Calculated properties

GGA-PBEsol gives MgO3Zn2 (#9) a volume of 11.8 Å³/atom.
GGA-PBE gives WC-type MoP a volume of 14.5 Å³/atom. When it is measured, the volume is 14.35 Å³/atom (diffraction).
DFT-LDA gives PbSeSnTe (#123) (under 3 GPa) a volume of 27.6 Å³/atom.
PBE+D3(BJ) gives CaGeF4 (P4/nmm) a volume of 13.8 Å³/atom.
GGA-PBE gives GeNiPtSi (#4) (-1.5% [100] uniaxial strain) a volume of 14.4 Å³/atom.
PET-OMat-S (machine-learned potential) predicts that Bi4CrMo (#5) has a volume of 26.8 Å³/atom.
GGA-PBE gives YScBN3 (Pm) a volume of 13.1 Å³/atom.
SevenNet-l3i5 (machine-learned potential) predicts that MgCdSn2Se4 (Cmmm) (-1.6% uniaxial strain along [001]) has a volume of 24.8 Å³/atom.
GGA-PBEsol gives ordered Cd0.5Zn0.5Te (#156) a volume of 31.0 Å³/atom.
EAM (force field) predicts that Al5CoTiW (#123) has a volume of 16.1 Å³/atom.
PBE+D3(BJ) predicts that InN ((10-10) plane strained biaxially by -4.5%) has a volume of 15.0 Å³/atom. In experiments on unstrained InN (P63mc), the volume is 15.39 Å³/atom (diffraction).
PET-MAD-S 1.6 (machine-learned potential) gives In4GaAs5 (R3m) a volume of 27.3 Å³/atom.
GGA-PBE gives Co2GeLaSi (#107) a volume of 16.7 Å³/atom.
DFT-LDA gives Bi2SZn4 (#123) a volume of 23.2 Å³/atom.
GGA-PBEsol predicts that Co4YZr (#216) (under 15 GPa) has a volume of 12.7 Å³/atom.
MACE-MPA-0 (machine-learned potential) gives BiH2INa2 (#6) (remark: doubtful: it relaxed to a cell whose proportions differ from the given one's by over 8%) a volume of 26.2 Å³/atom.
PET-MAD-S 1.6+D3(BJ) (machine-learned potential) gives N5Sc3Y2 (#12) ((100) plane strained biaxially by +1%) a volume of 12.7 Å³/atom.
PET-OMAD-S (machine-learned potential) gives D019 Ti3Sn (P63/mmc) a volume of 17.3 Å³/atom.
r²SCAN gives ordered InSb0.5As0.5 (#115) a volume of 31.8 Å³/atom.
r²SCAN gives Mn4P (Pm-3m) (remark: not the ground state) a volume of 17.0 Å³/atom.
DFT-LDA gives WMoS2Se2 (P3m1) a volume of 18.2 Å³/atom.
DFT-LDA gives ordered YGa0.5In0.5N2 (#8) a volume of 12.7 Å³/atom.
GGA-PBE gives tetragonal InTe2Tl a volume of 34.7 Å³/atom. Experimentally, it has a volume of 32.38 Å³/atom (diffraction).
PET-MAD-S 1.6 (machine-learned potential) gives In2AuGaP4 (Pmm2) (+1.2% biaxial strain in the (100) plane) a volume of 23.3 Å³/atom.